With r2SCAN+rVV10, we obtain for orthorhombic intermetallic Li2PdPt (Pnma) a density of 9.73 g/cm³, an energy relative to competing phases of 0 meV atom⁻¹ and a total DOS at the Fermi energy of 0.30 per eV per atom.
Calculations on trigonal lead indium zirconium sulfide (PbIn2Zr2S4) (P-3m1) with DFT-PBEsol yield a ΔE_f of -1.04 eV/atom.
Calculations on SrCu4Se4 (R-3m) with DFT-r2SCAN yield a net magnetic moment μ of 0.00 μB/atom.
Calculations on TiNb3O6 (R-3) with r2SCAN+U, harmonic yield a centroid of the r2SCAN+U phonon DOS of 368 cm⁻¹, a maximum phonon frequency (r2SCAN+U) of 752 cm⁻¹ and a r2SCAN+U ZPE of 68.5 meV atom⁻¹.
With PBEsol, at 300 K with vibrations, we obtain for AgZnAl (Ama2) a mean atomic volume at T = 300 K from the PBEsol functional with lattice vibrations of 15.76 Å³ per atom.
With G0W0@r2SCAN, we obtain for orthorhombic cesium titanium sulfide (Cs2TiS3) (Cmcm) a minimum direct G0W0 band gap (r2SCAN starting point) of 2.68 eV and a difference between the direct and fundamental band gaps (G0W0 from r2SCAN) of 0.00 eV.
Calculations on cubic intermetallic PrCd3 (Fm-3m) with DFT-r2SCAN yield a density of 8.21 g/cm³, an energy relative to competing phases of 14 meV atom⁻¹ and a total DOS at the Fermi energy of 0.34 per eV per atom.
With DFT-HSE06, we obtain for HgBO2 (C2) an ε_s of 7.9.
Calculations on orthorhombic intermetallic SrPt (Cmcm) with r2SCAN, for the best-conducting or the mean polarisation yield a lowest plasmon energy for the most conductive or the average polarisation of 6.78 eV.
Calculations on hexagonal hafnium molybdenum gallium hydride (Hf3Mo2Ga3H) (P63/mcm) with DFT-r2SCAN yield an average volume per atom of 15.5 Å³ per atom.
With r2SCAN+rVV10, we obtain for tetragonal thallium thorium iodide (TlThI) (P4/nmm) a density of 10.15 g/cm³, a cohesive energy of 3.93 eV/atom and a total DOS at the Fermi energy of 0.492 per eV per atom.
Calculations on tetragonal hafnium titanium telluride (HfTi2Te) (P4/mmm) with DFT-r2SCAN yield a maximum local moment m_max of 1.06 Bohr magnetons, a saturation magnetization of 0.00 T, a magnitude of the spin polarisation P at the Fermi energy of 0.0 % and a ferromagnetic stabilization energy relative to the lowest competing magnetic order of -41 meV per magnetic atom.
With r2SCAN+rVV10, we obtain for orthorhombic Pb4O3I2 (C222) a theoretical band-gap energy of 0.94 eV.
Calculations on Rb2InAlF6 (P-1) with DFT-HSE06 yield a theoretical smallest direct band-gap energy E_g,dir of 5.37 eV.
Calculations on cubic intermetallic Li2InPb (Fm-3m) with DFT-r2SCAN yield a density of 6.75 g/cm³, an energy relative to competing phases of 23 meV atom⁻¹, a cohesive energy of 2.42 eV/atom and a total DOS at the Fermi energy of 0.26 per eV per atom.
Experimentally, Y3Au3Sb4 (I-43d) has a volume of 23.66 Å³/atom (diffraction). With r2SCAN, at 300 K with vibrations, we obtain for Y3Au3Sb4 (I-43d) a phonon-corrected volume V at 300 K from the r2SCAN meta-GGA of 24.61 Å³ per atom.
With DFT-r2SCAN, we obtain for K2BaMgPt (P4/nmm) a spectrally averaged (700–1350 nm) volume-normalised absorption of a small nanosphere in water of 13.2 μm² per μm³ and a spectrally averaged (400–700 nm) volume-normalised absorption of a small nanosphere in water of 54.4 μm² per μm³.
Calculations on tetragonal ThNI (P4/nmm) with DFT-HSE06 yield a theoretical band-gap energy of 3.72 eV.
Calculations on tetragonal holmium palladium germanide (HoPd7Ge2) (I4/mmm) with a learned potential, quasi-harmonic to first order, on a structure that the potential relaxed and DFT didn't yield a mean linear thermal expansivity at 300 K calculated with a machine-learned force field (MLFF) of 10.5 ppm/K, a mean linear thermal expansion coefficient from 300 to 1000 K predicted by a machine-learning potential of 10.9 ppm/K, a mean Grüneisen constant at 300 K using a machine-learned force field of 2.00, a constant-volume temperature derivative of pressure at 300 K from a machine-learned force field of 4.84 MPa/K, a linear thermal expansion coefficient along the a axis at 300 K from a machine-learning potential of 10.1 ppm/K and a b-axis CTE at 300 K (ML potential) of 10.1 ppm/K.
With r2SCAN+rVV10, we obtain for orthorhombic Tl2TeS2 (Cmc21) an average volume per atom of 28.4 Å³ per atom.
Calculations on monoclinic NaSbO2 (C2/c) with a calculation of effective masses (r2SCAN on HSE06's structure, without spin-orbit coupling) yield an avg. m_h* of 1.49 m_e, an electron density-of-states effective mass of 0.53 m_e, a lightest principal electron mass of 0.42 m_e, a heaviest principal electron mass of 0.73 m_e, a vertical energy gap from the conduction band edge to the next band up of 1.51 eV and a m*_DOS,h of 2.50 m_e.
Calculations on rhombohedral BaGa2As2O7 (R-3) with DFT-HSE06 yield a theoretical smallest direct band-gap energy E_g,dir of 5.59 eV.
With PBEsol, Reuss's bound at 300 K, we obtain for cubic intermetallic PaTaTc2 (Fm-3m) a bulk modulus in the Reuss approximation at 300 K calculated with the PBEsol functional of 207 GPa.
With DFT-HSE06, we obtain for monoclinic Hg3BrF5 (Cm) a theoretical band-gap energy of 1.79 eV.
With DFT-r2SCAN, we obtain for chalcopyrite ZnSnSb2 an average volume per atom of 31.6 Å³ per atom.
With DFT-r2SCAN, we obtain for tetragonal intermetallic YMg2Tl (P4/mmm) a density of 5.79 g/cm³, a cohesive energy of 2.68 eV/atom and a total DOS at the Fermi energy of 0.474 per eV per atom.
Calculations on orthorhombic ScOBr (Pmmn) with r2SCAN+rVV10 with independent particles and HSE06's gap, where absorption reaches 1 per μm (remark: by direct transitions alone, 0.30 eV above the indirect gap) yield a photon energy at α = 1 × 10⁴ cm⁻¹ of 5.11 eV.
In the lab, CaSnSiO5 (C2/c) shows a refractive index of 1.784 (malayaite, at 589 nm, single value given for biaxial mineral). With r2SCAN, of the electrons alone, at long wavelengths, we obtain for malayaite (CaSnSiO5) a refractive index of 1.791 and a refractive index anisotropy (Δn) of 0.048.
Calculations on monoclinic SnGe2O6 (C2/m) with a calculation of effective masses (r2SCAN on HSE06's structure, without spin-orbit coupling) yield a minimum eigenvalue of the hole effective-mass tensor of 1.94 m_e, a largest principal effective mass of holes of 5.39 m_e, a vertical energy spacing from the valence band edge to the next band below of 0.57 eV, a smallest r²SCAN direct gap between the first and second conduction bands near the band edge of 2.84 eV and a minimum VB1–VB2 splitting over states near the VBM of 0.19 eV.
Calculations on orthorhombic niobium chromium phosphide (NbCrP) (Pnma) with DFT-PBE yield a maximum local moment m_max of 1.23 Bohr magnetons, a saturation magnetization of 0.40 T, a magnitude of the spin polarisation P at the Fermi energy of 31 % and a ferromagnetic stabilization energy relative to the lowest competing magnetic order of 9 meV per magnetic atom.
With r2SCAN+rVV10, we obtain for tetragonal cesium calcium iodide (CsCaI3) (I4/mcm) an average effective mass of the heavier carrier of 1.79 m_e and a heavier-to-lighter carrier mean effective mass ratio of 2.10.
With DFT-r2SCAN, we obtain for Pt3CdGa2 (P6/mmm) a ρ_ph(300 K) along the most conductive axis of 4.67 micro-ohm cm, a ratio of the resistivity along the least conductive direction to that along the most conductive of 5.56, an electrical resistivity due to phonon scattering at 77 K, calculated with Ziman's formula and the r2SCAN functional of 2.12 micro-ohm cm, a r2SCAN phonon-limited TCR at 300 K of 0.35 % per K, a Drude mean free time of electrons at 300 K from the r2SCAN functional of 13.4 fs and a ħω_p (r²SCAN) of 5.94 eV.